Computed values

At the rev-vdW-DF2 level, rhombohedral TlOH (#160) shows a formation enthalpy of -0.79 eV atom⁻¹. As measured, TlOH (phase not stated) has a formation enthalpy of -238.9 kJ/mol (298 K).
According to HSEsol, CsAg3S2 (P63/mmc) has a cell volume per atom of 33.3 Å³/atom. Experimentally, CsAg3S2 (C2/m) has a volume of 24.09 Å³/atom (diffraction).
According to PBE, cubic CsNiCrF₆ (#216) has a magnetic moment per atom of 0.56 μ_B/atom.
At the HSE06 level, monoclinic LiNiO₂ (#14) shows a cell volume per atom of 8.3 Å³/atom.
According to r2SCAN, TiTaAlC (P-3m1) has a B0 of 176 GPa.
At the r2SCAN level, benitoite-type BaZrSi₃O₉ shows a crystallographic density Dx of 3.78 g/cm³, an energy relative to the most stable decomposition products of -10 meV atom⁻¹ and an E_coh of 6.67 eV atom⁻¹. Experimentally, it has a density of 3.85 g/cm³ (benitoite structure, X-ray density, X-ray powder diffraction).
According to HSE06, rhombohedral RbZn₂(BO₃)Br₂ (#155) has a computed minimum vertical gap between the valence and conduction bands of 5.32 eV, a crystallographic density Dx of 3.36 g/cm³ and an energy relative to the most stable decomposition products of -24 meV atom⁻¹. Experimentally, it has an optical gap of 5.79 eV (UV absorption edge).
According to r2SCAN, tetragonal Mg₂FeH₅ (#139) has a magnetic moment per atom of 0.00 μ_B/atom.